First-principles data

| formula | space group | method | V/N [Å³/atom] | experimental value |
|---|---|---|---|---|
| GdWN3 | Pna21 | r2SCAN | 12.2 | - |
| Rb2SnSiTe4 | P21/c | r2SCAN+rVV10 | 37.4 | - |
| ScMg3B8 | P6/mmm | r2SCAN | 9.7 | - |
| InTe | Pnnm | r2SCAN | 33.3 | InTe (Fm-3m): volume 29.22 Å³/atom (diffraction) |
| CuB6Se2 | Aea2 | r2SCAN | 12.5 | - |
| In2S3 | Fddd | r2SCAN | 23.1 | In2S3 (R-3c): volume 21.83 Å³/atom (diffraction) |
| Cs3Ag | P21/m | r2SCAN | 79.9 | - |
| LaYZnGaGeAsO2 | R3m | r2SCAN | 18.7 | - |
| BaNiO3 | P63cm | LDA | 12.5 | BaNiO3 (P63mc): volume 13.20 Å³/atom (diffraction) |
| KYSnS4 | P-1 | HSEsol | 27.5 | - |
| Al2Ge3O9 | Cm | HSE06 | 10.2 | - |
| Na4Bi3 | I4/mmm | vdW-DF3-opt2 | 29.3 | - |
| MgCd2GeTe2Se2 | P3m1 | r2SCAN+rVV10 | 27.9 | - |
| B2 RuAl | Pm-3m | r2SCAN | 13.3 | volume 13.39 Å³/atom (diffraction) |
| Mg2GeSiN4 | Pmn21 | r2SCAN | 11.1 | - |
| Sc3SiB5 | P-3m1 | r2SCAN+rVV10 | 11.3 | - |
| Sc3C2O | P-3m1 | r2SCAN | 12.3 | - |
| BaNi7Al4Ti2O18 | P-1 | r2SCAN+U | 10.1 | - |
| Ni2RhIr2 | Cm | r2SCAN+rVV10 | 12.6 | - |
| Ni2VO4F | C2/c | r2SCAN+U | 11.7 | - |
| γ-Sr3WO6 | - | r2SCANh | 14.2 | - |
| Cs3InSb2 | Ibam | r2SCAN+rVV10 | 46.1 | - |
| CaSc2BC3 | Cmcm | r2SCAN | 13.4 | - |
| Nb2MoO8 | Cm | r2SCAN+rVV10 | 12.0 | - |
| InGeS | R-3m | r2SCAN+rVV10 | 25.3 | - |
| BaBi2O6 | P-31m | r2SCAN | 17.5 | - |
| Ga16W2O24Se3S | Cm | HSE06+D3 | 11.6 | - |
| cubic ZrO2 | Fm-3m | r2SCAN+rVV10 | 10.9 | volume 11.34 Å³/atom (diffraction) |
| Mg3TiNi8Ga3Ge | Pm-3m | r2SCAN | 12.5 | - |
| Ni2FeO4 | Cmmm | r2SCAN | 9.9 | - |
| SbOF2 | C2/c | r2SCAN+rVV10 | 16.2 | - |
| Si5P3H3 | P63 | r2SCAN | 21.3 | - |